AlAg (P-3m1), 2 + 2 superlattice by HSE06 => Debye characteristic temperature from elastic data 268.4 K
Sr3MgSe4 (P4/mmm, no. 123) by PBEsol => Debye characteristic temperature from elastic data 280.8 K
ordered Al0.5Ga0.5N (R3m, no. 160), superlattice period 1 + 1 by PET-MAD-S 1.6 (machine-learned potential) => Debye characteristic temperature from elastic data 753.8 K
ZnGePSb (Cc) by MACE-MPA-0 (machine-learned potential) => Debye characteristic temperature from elastic data 263.0 K
HfTiWAl2Ga (P2/m, no. 10), superlattice period 2 + 2 by PBEsol => Debye characteristic temperature from elastic data 423.2 K
GdRuPd (Imma, no. 74) by PET-OMat-S (machine-learned potential) => Debye characteristic temperature from elastic data 280.9 K
ScCoBC (Pmm2), 1 + 1 superlattice by r2SCAN => Debye characteristic temperature from elastic data 555.2 K
Sr2CdSi (Amm2, no. 38) by PET-OMAD-S (machine-learned potential) => Debye characteristic temperature from elastic data 225.3 K
LaAlSe2 (Pm, no. 6) by PBEsol => Debye characteristic temperature from elastic data 308.1 K
ordered SrCuAl0.5Ga0.5N (P4mm, no. 99), superlattice period 1 + 1 by PET-MAD-S 1.6 (machine-learned potential) => Debye characteristic temperature from elastic data 342.2 K
Ru6Al5Ge (Cmmm, no. 65) by MACE-MPA-0 (machine-learned potential) => Debye characteristic temperature from elastic data 536.4 K
CuInSeS (Pmm2, no. 25), superlattice period 1 + 1 by BEEF-vdW => Debye characteristic temperature from elastic data 240.8 K
CuAgO3 (C2, no. 5), superlattice period 1 + 1 by MACE-MPA-0+D3(BJ) (machine-learned potential) => Debye characteristic temperature from elastic data 332.1 K
Ta2NiIrP2 (Pmn21, no. 31), superlattice period 2 + 2 by MACE-MPA-0 (machine-learned potential) => Debye characteristic temperature from elastic data 315.7 K
Zr2PdAuGa2 (P-6m2, no. 187), superlattice period 1 + 1 by PET-OMAD-S (machine-learned potential) => Debye characteristic temperature from elastic data 283.0 K
ordered Fe3Si0.5Ge0.5 (Pm-3, no. 200), superlattice period 1 + 1 by LDA => Debye characteristic temperature from elastic data 517.7 K
Ti4SnSb (P-6m2, no. 187), superlattice period 1 + 1 by SevenNet-0 (machine-learned potential) => Debye characteristic temperature from elastic data 232.5 K
ordered Ag2Si0.5Ge0.5STe2 (Cm, no. 8), superlattice period 1 + 1 by PET-OMat-S (machine-learned potential) => Debye characteristic temperature from elastic data 147.5 K
ordered Cu2GeTe0.5S0.5Se2 (Cm, no. 8), superlattice period 1 + 1 by PET-OMat-S (machine-learned potential) => Debye characteristic temperature from elastic data 246.1 K
TiSnS4 (I-4, no. 82), superlattice period 1 + 1 by PET-OMat-S (machine-learned potential) => Debye characteristic temperature from elastic data 166.5 K
CrMnP2 (Pmn21, no. 31) by SevenNet-0 (machine-learned potential) => Debye characteristic temperature from elastic data 452.7 K
Y2Pt2NiPdIn2 (P3m1, no. 156), superlattice period 1 + 1 by MACE-MPA-0 (machine-learned potential) => Debye characteristic temperature from elastic data 237.2 K
TaTiCo6 (I4mm), 1 + 1 superlattice by EAM (force field) => Debye characteristic temperature from elastic data 376.7 K
MoWIr2Co4 (Amm2), 1 + 1 superlattice by MACE-MPA-0 (machine-learned potential) => Debye characteristic temperature from elastic data 447.8 K
Rh2BiSbS2 (P21, no. 4), superlattice period 2 + 2 by MACE-MPA-0 (machine-learned potential) => Debye characteristic temperature from elastic data 317.2 K
TaSi2 (Fddd, no. 70) by PBEsol => Debye characteristic temperature from elastic data 493.7 K [lab value: TaSi2 (P6422): Debye temperature = 552 K (from elastic constants by resonant ultrasound spectroscopy)]
BaSr2Mg (P4mm, no. 99) by PBEsol => Debye characteristic temperature from elastic data 154.8 K
TaTiW2 (P4/mmm), 1 + 1 superlattice by PBEsol => Debye characteristic temperature from elastic data 286.4 K
Mo4IrRhCo2 (P4/nmm, no. 129), superlattice period 2 + 2 by PBEsol => Debye characteristic temperature from elastic data 478.1 K
ordered In0.5Ga0.5As (P3m1, no. 156), superlattice period 2 + 2 by MACE-MPA-0+D3(BJ) (machine-learned potential) => Debye characteristic temperature from elastic data 242.6 K
MgAsP (C222, no. 21), superlattice period 2 + 2 by PBEsol => Debye characteristic temperature from elastic data 284.8 K
ScNiZn (Imma, no. 74) by MACE-MPA-0 (machine-learned potential) => Debye characteristic temperature from elastic data 350.3 K